Simulation summary

At the DFT-r2SCAN level, defect chalcopyrite zinc aluminum telluride shows a maximum directional lattice thermal conductivity at room temperature from the Boltzmann transport equation with r2SCAN of 6.56 W/mK. According to DFT-r2SCAN, B20 RuGe has a maximum directional lattice thermal conductivity at room temperature from the Boltzmann transport equation with r2SCAN of 8.95 W/mK. At the DFT-r2SCAN level, anduoite (ruthenium diarsenide) shows a maximum directional lattice thermal conductivity at room temperature from the Boltzmann transport equation with r2SCAN of 36.75 W/mK. According to DFT-r2SCAN, barium orthotitanate (P21/c) has a maximum directional lattice thermal conductivity at room temperature from the Boltzmann transport equation with r2SCAN of 1.55 W/mK. At the DFT-r2SCAN level, Sr6ScGa(BO3)6 (R-3) shows a maximum directional lattice thermal conductivity at room temperature from the Boltzmann transport equation with r2SCAN of 3.21 W/mK. At the DFT-r2SCAN level, chalcopyrite BeSnAs2 shows a maximum directional lattice thermal conductivity at room temperature from the Boltzmann transport equation with r2SCAN of 26.68 W/mK. At the DFT-r2SCAN level, Cu2ZnSiS4 (Pmn21) shows a maximum directional lattice thermal conductivity at room temperature from the Boltzmann transport equation with r2SCAN of 8.38 W/mK. At the DFT-r2SCAN level, Mg4ZnO5 (I4/m) (temperature: 300) shows a maximum directional lattice thermal conductivity at room temperature from the Boltzmann transport equation with r2SCAN of 18.69 W/mK, an isotropic average of the lattice thermal conductivity tensor at room temperature without isotopic disorder (phonon Boltzmann equation, r2SCAN meta-GGA) of 19.30 W/mK, a four-phonon contribution to the total scattering rate of heat-carrying phonons at room temperature (BTE, r2SCAN) of 7.0 %, a r2SCAN BTE mean free path Λ_50 at 50% thermal conductivity accumulation at room temperature of 109.7 nm, a r2SCAN-BTE κ_l ∥ a at room temperature of 18.69 W/mK and a b-axis κ_l at room temperature obtained by solving the BTE with the r²SCAN functional of 18.69 W/mK. According to DFT-r2SCAN, Ga5As3Te3 (Cm) (temperature: 300) has a maximum directional lattice thermal conductivity at room temperature from the Boltzmann transport equation with r2SCAN of 8.67 W/mK, an isotropic average of the lattice thermal conductivity tensor at room temperature without isotopic disorder (phonon Boltzmann equation, r2SCAN meta-GGA) of 8.34 W/mK, a four-phonon contribution to the total scattering rate of heat-carrying phonons at room temperature (BTE, r2SCAN) of 5.7 %, a r2SCAN BTE mean free path Λ_50 at 50% thermal conductivity accumulation at room temperature of 129.1 nm, a r2SCAN-BTE κ_l ∥ a at room temperature of 8.65 W/mK and a b-axis κ_l at room temperature obtained by solving the BTE with the r²SCAN functional of 7.29 W/mK. At the DFT-r2SCAN level, thortveitite (Sc2Si2O7) (C2/m) (temperature: 300) shows a maximum directional lattice thermal conductivity at room temperature from the Boltzmann transport equation with r2SCAN of 10.73 W/mK, an isotropic average of the lattice thermal conductivity tensor at room temperature without isotopic disorder (phonon Boltzmann equation, r2SCAN meta-GGA) of 9.92 W/mK, a four-phonon contribution to the total scattering rate of heat-carrying phonons at room temperature (BTE, r2SCAN) of 15.1 %, a r2SCAN BTE mean free path Λ_50 at 50% thermal conductivity accumulation at room temperature of 43.9 nm, a r2SCAN-BTE κ_l ∥ a at room temperature of 9.95 W/mK and a b-axis κ_l at room temperature obtained by solving the BTE with the r²SCAN functional of 9.26 W/mK. As measured, Sc2Si2O7 (C2/m) has a thermal conductivity of 9.3 W/(m K) (polycrystal, 295 K, steady-state thermoreflectance). According to DFT-r2SCAN, MgHgZn2S4 (I-4) (temperature: 300) has a maximum directional lattice thermal conductivity at room temperature from the Boltzmann transport equation with r2SCAN of 3.48 W/mK, an isotropic average of the lattice thermal conductivity tensor at room temperature without isotopic disorder (phonon Boltzmann equation, r2SCAN meta-GGA) of 3.37 W/mK, a four-phonon contribution to the total scattering rate of heat-carrying phonons at room temperature (BTE, r2SCAN) of 24.0 %, a r2SCAN BTE mean free path Λ_50 at 50% thermal conductivity accumulation at room temperature of 115.4 nm, a r2SCAN-BTE κ_l ∥ a at room temperature of 3.48 W/mK and a b-axis κ_l at room temperature obtained by solving the BTE with the r²SCAN functional of 3.48 W/mK. At the r²SCAN+rVV10 level, AgCuZnSiTe4 (I-4) (temperature: 300) shows a maximum directional lattice thermal conductivity at room temperature from the Boltzmann transport equation with r2SCAN of 3.41 W/mK, an isotropic average of the lattice thermal conductivity tensor at room temperature without isotopic disorder (phonon Boltzmann equation, r2SCAN meta-GGA) of 3.34 W/mK, a four-phonon contribution to the total scattering rate of heat-carrying phonons at room temperature (BTE, r2SCAN) of 20.0 %, a r2SCAN BTE mean free path Λ_50 at 50% thermal conductivity accumulation at room temperature of 97.0 nm, a r2SCAN-BTE κ_l ∥ a at room temperature of 3.41 W/mK and a b-axis κ_l at room temperature obtained by solving the BTE with the r²SCAN functional of 3.41 W/mK.